DFT results

rhombohedral ZnBi₂MnO₆ (R3), neutral Zn-on-Bi antisite defect (site 1 of 2), relative to the pure elements, supercell of 30 atoms by r2SCAN -> defect formation enthalpy ΔH_f 1.1 eV
rhombohedral Hf₂V₃Co (R3̄m), neutral interstitial B atom, relative to the pure elements, supercell of 24 atoms by r2SCAN -> defect formation enthalpy ΔH_f 0.3 eV
orthorhombic Mg₂Zn₃S₅ (Imm2), (100) face, 5.8 Å thick by r2SCAN+D4 -> conduction band minimum below the vacuum level 3.0 eV
trigonal Cs₃RbNa₂As₂ (P3m1) by HSEsol (remark: doubtful: it includes the strain energy of another functional's geometry) -> excess enthalpy over a mechanical mixture of P63/mmc Rb₂NaAs and P63/mmc Cs₂NaAs 2.579 meV/atom
Ti3W4, (0001) film, about 13 Å thick ({111} on the underlying cubic axes) by optB86b-vdW -> DOS near E_F (about ±0.2 eV) 0.976 states/eV per atom
tetragonal CaHfV₂O₈ (I4̄m2), (100) face, 3.5 Å thick by HSE06 -> E_surf 0.6 J/m²
2Ha-TaSe₂ by BEEF-vdW -> DOS near E_F (about ±0.4 eV) 0.662 states/eV per atom
orthorhombic CsFe₂Se₃ (Cmcm), (110) face, 14.8 Å thick by r2SCAN -> total magnetic moment per atom 0.8 μB/atom
orthorhombic NbVC (Pnma), (100) face, 15.7 Å thick by vdW-DF3-opt2 (remark: doubtful: it includes the strain energy of another functional's geometry) -> E_surf 3.4 J/m²
MgS (I-43m) by HSE06 -> atomic volume 28 Å³ per atom; vs observed: MgS (Fm-3m): volume = 17.61 Å³/atom (diffraction)
tetragonal Ni₆SiS₂ (I4mm) by HISS -> calculated electronic band gap 0.0 eV
K2MnF6 (Fm-3m), Sr substituting for K, 1 in 8 by PBEsol -> substitution energy E_sub -2.3 eV
tetragonal NbMoCr₂C₂ (P4mm), (110) face, 8.6 Å thick by PBEsol -> calculated electronic band gap 0.0 eV
trigonal Ta₅VC₃ (P3m1), neutral vacancy on the Ta sublattice (site 2 of 5), relative to the pure elements, supercell of 36 atoms by HSE06 (remark: doubtful: it includes the strain energy of another functional's geometry) -> defect formation enthalpy ΔH_f 5.6 eV
orthorhombic HfPtGe (Pnma), neutral Ge-on-Pt antisite defect, relative to the pure elements, supercell of 24 atoms by HSE06 (remark: doubtful: it includes the strain energy of another functional's geometry) -> defect formation enthalpy ΔH_f 3.4 eV
rhombohedral ZrSHBr (R3m) by PET-OMat-S+D3(BJ) (machine-learned potential) (remark: without LO-TO splitting) -> highest-frequency Γ mode without LO–TO splitting 1270 cm⁻¹
trigonal Bi₂SbSe₃ (P3̄m1), neutral vacancy on the Sb sublattice, cell size N_atoms = 36 by LDA -> calculated HOMO-LUMO gap 0.000 eV
B20 NiSi (P2₁3), Co replacing Ni, with 25% cobalt by PBEsol+DMFT -> highest long-lived on-site d-electron moment in the paramagnetic (PM) phase 0.022 μB, largest unscreened (instantaneous) d-shell local moment 1.313 μB
SrBaCaNSb (Pmmm) by r2SCAN -> polycrystalline shear modulus in the Voigt-Reuss-Hill approximation 37.67 GPa, Hill-averaged Young's modulus 90.00 GPa, excess enthalpy over a mechanical mixture of P4/mmm SrCa₂NSb and P4/mmm SrBa₂NSb 42.22 meV/atom, Hill-averaged Poisson ratio 0.194, aggregate compressional wave velocity V_P 4.596 km/s, transverse acoustic velocity v_T in polycrystalline form 2.831 km/s
Zr2MoB6 (P6/mmm) by LDA -> DOS near E_F (about ±0.2 eV) 0.417 states/eV per atom
orthorhombic PbCdSTe (Pmm2), neutral Cd-on-Te antisite defect (next to 2 Cd and 4 Pb), relative to the pure elements, supercell of 32 atoms by rev-vdW-DF2 (remark: doubtful: it includes the strain energy of another functional's geometry) -> defect formation enthalpy ΔH_f 1.1 eV
monoclinic EuMoO₄Cl (C2/m), neutral vacancy on the Eu sublattice, cell size N_atoms = 28 by PBEsol -> total magnetization of the cell 17 μB, largest on-site spin moment 6.000 μB
Ba₂CoN₂, (001) slab, thickness t ≈ 13 Å (ordered-cell indices), C substitution at the outermost N sites by PBEsol+SOC -> ionization potential (IP) 2.4 eV
monoclinic BiIn₂SbTe₆ (Pm) by LDA -> calculated electronic band gap 0.0 eV